Calculated properties

Calculations on Ce3Pd3Bi4 in I-43d with PBE+D3 yield a spin moment of cerium of 0.00 μ_B. In the lab, KSb (P21/c) shows a volume of 37.95 Å³/atom (diffraction). Calculations on KSb in P21/c with BEEF-vdW yield an atomic volume of 40.7 A^3/atom. Experimentally, Be2SiO4 (R-3) has a = 12.472, c = 8.253 Å. With HSEsol, we obtain for Be2SiO4 in R-3 a lattice parameter a of 12.395 Å and a c-axis lattice parameter of 8.190 Å. With vdW-DF3-opt2, we obtain for LaRu4P12 in Im-3 an aggregate shear modulus of 103 GPa, a polycrystalline Young's modulus E of 256 GPa, a polycrystalline Poisson's ratio ν of 0.246, a stiffness matrix element C11 of 303 GPa, a stiffness matrix element C12 of 100 GPa and a stiffness matrix element C13 of 100 GPa. In experiments on CaWO4 (I41/a), the electronic permittivity is 3.5 (single crystal, along c). With HSE06+D3, we obtain for scheelite CaWO4 an ε_∞ of 3.48. With r²SCANh, we obtain for half-Heusler ZrCoSb in F-43m an atomic volume of 18.4 A^3/atom. In experiments on Sr2CaWO6 (P21/c), the band gap is 3.51 eV (double perovskite, powder, optical gap quoted from earlier work). Calculations on monoclinic Sr2CaWO6 (at the r2SCAN geometry) with HSE06 with spin-orbit coupling yield a computed band gap of 4.61 eV. Experiment gives TmAu3 (Pmmn) a = 5.068, b = 6.03, c = 4.93 Å (diffraction, on the paper's own axes). Calculations on TmAu3 in Pmmn with AM05 yield a lattice parameter a of 4.921 Å, a lattice parameter b of 5.958 Å and a c-axis lattice parameter of 5.062 Å. As measured, Ba2Cu3O4Cl2 (I4/mmm) has a = 5.519, c = 13.834 Å (single crystal, single-crystal X-ray diffraction). Calculations on Ba2Cu3O4Cl2 in I4/mmm with revPBE+D3 yield a lattice parameter a of 5.556 Å and a c-axis lattice parameter of 13.585 Å. In experiments on SrClF (P4/nmm), the C33 is 76.8 GPa (ultrasonic and Brillouin scattering), the C44 is 28.7 GPa (ultrasonic and Brillouin scattering) and the C66 is 31.5 GPa (ultrasonic and Brillouin scattering). With optB86b-vdW, we obtain for PbFCl-type SrClF a stiffness matrix element C33 of 78.1 GPa, a stiffness matrix element C44 of 29.1 GPa and a stiffness matrix element C66 of 32.2 GPa. With BLYP, we obtain for Cr2(SO4)3 in R-3 (remark: in its own antiferromagnetic order) a net magnetization of 0.00 μB/atom. When CsYTe3O8 (R-3) is measured, the volume is 17.48 Å³/atom (298 K, diffraction). Calculations on CsYTe3O8 in R-3 with HSE06+D3 yield an atomic volume of 16.6 A^3/atom. As measured, Zn3P2S8 (P-4n2) has a = 7.823, c = 9.053 Å (diffraction). With B3LYP, we obtain for Zn3P2S8 in P-4n2 a lattice parameter a of 8.035 Å and a c-axis lattice parameter of 9.300 Å. Calculations on ilmenite NiTiO3 with DFT (LDA) yield an ε_∞ of 13.2. With DFT-r2SCAN, we obtain for Fe2B2O5 in P-1 an atomic volume of 10.0 A^3/atom. When BaS (Fm-3m) is measured, the refractive index is 2.155 (at 589 nm). Calculations on B1 BaS with PBE+D3 (remark: of the electrons alone, at long wavelengths) yield an index of refraction of 2.20 and an optical anisotropy Δn of 0.000. When Ag3CuS2 (I41/amd) is measured, the band gap is 1.05 eV (jalpaite, 298 K, direct). Calculations on jalpaite Ag3CuS2 with HSEsol yield a computed direct gap E_g^dir of 0.90 eV. Experiment gives LiCl (Fm-3m) a refractive index of 1.662 (NaCl type, at 589 nm, 291 K). Calculations on rock-salt LiCl with DFT-HSE06 (remark: of the electrons alone, at long wavelengths) yield an index of refraction of 1.68 and an optical anisotropy Δn of 0.000. With DFT-HSE06, we obtain for α-MnMoO4 in C2/m a spin moment of manganese of 4.20 μ_B. When BaZnF4 (Cmc21) is measured, a = 4.191, b = 14.513, c = 5.836 Å (10 K, diffraction, on the paper's own axes). Calculations on BaZnF4 in Cmc21 with r²SCANh yield a lattice parameter a of 4.201 Å, a lattice parameter b of 14.481 Å and a c-axis lattice parameter of 5.815 Å. Measurements on NaBrO3 (P213) find a volume of 15.09 Å³/atom (diffraction). With revPBE+D3, we obtain for NaBrO3 in P213 an atomic volume of 15.4 A^3/atom. Calculations on LiCrGe2O6 in P21/c with vdW-DF2 yield a stiffness matrix element C33 of 142 GPa, a stiffness matrix element C44 of 52.6 GPa and a stiffness matrix element C66 of 61.8 GPa. Calculations on FeTe2O5Br in P21/c with DFT-PBEsol (remark: in its own antiferromagnetic order) yield a net magnetization of 0.00 μB/atom. With BLYP, we obtain for Ca4Al6WO16 in I-43m a computed direct gap E_g^dir of 3.96 eV. Experimentally, Nb3Ge (Pm-3n) has a volume of 17.25 Å³/atom (diffraction). With vdW-DF2, we obtain for A15 Nb3Ge in Pm-3n an atomic volume of 18.4 A^3/atom. In experiments on Zn3In2S6 (P3m1), a = 3.87, c = 18.9 Å (diffraction). With r²SCAN+D3, we obtain for Zn3In2S6 in P3m1 a lattice parameter a of 3.856 Å and a c-axis lattice parameter of 18.131 Å. Calculations on KAg11V4O16 in Pbca with SCAN yield a lattice parameter a of 10.388 Å, a lattice parameter b of 16.554 Å and a c-axis lattice parameter of 10.581 Å. Calculations on LuCoC2 in Amm2 with r²SCAN0 yield an atomic volume of 11.5 A^3/atom. Experimentally, PbCO3 (Pnma) has a volume of 13.54 Å³/atom (diffraction). Calculations on cerussite (PbCO3) in Pnma with LAK yield an atomic volume of 14.0 A^3/atom. With r²SCAN+D4, we obtain for 312 MAX phase Ti3GeC2 a ΔH_f of -0.98 eV/atom. In the lab, PbTe (Fm-3m) shows a bulk modulus of 41 GPa (cubic, polycrystal, 293 K). With MS2, we obtain for rock-salt PbTe in Fm-3m a bulk modulus K of 43 GPa. Measurements on Hf (P63/mmc) find a shear modulus of 56 GPa (hcp, polycrystal, 298 K), a Young's modulus of 137.29 GPa (298 K), a Poisson's ratio of 0.281 (single crystal, Hill average of measured single-crystal constants), a C11 of 181.1 GPa (α, hcp, single crystal, 298 K, adiabatic), a C12 of 77.2 GPa (α, hcp, single crystal, 298 K, adiabatic) and a C13 of 66 GPa (hexagonal, single crystal, 298 K). With r²SCAN0, we obtain for hcp Hf in P63/mmc an aggregate shear modulus of 81.5 GPa, a polycrystalline Young's modulus E of 198 GPa, a polycrystalline Poisson's ratio ν of 0.218, a stiffness matrix element C11 of 220 GPa, a stiffness matrix element C12 of 67.8 GPa and a stiffness matrix element C13 of 58.4 GPa.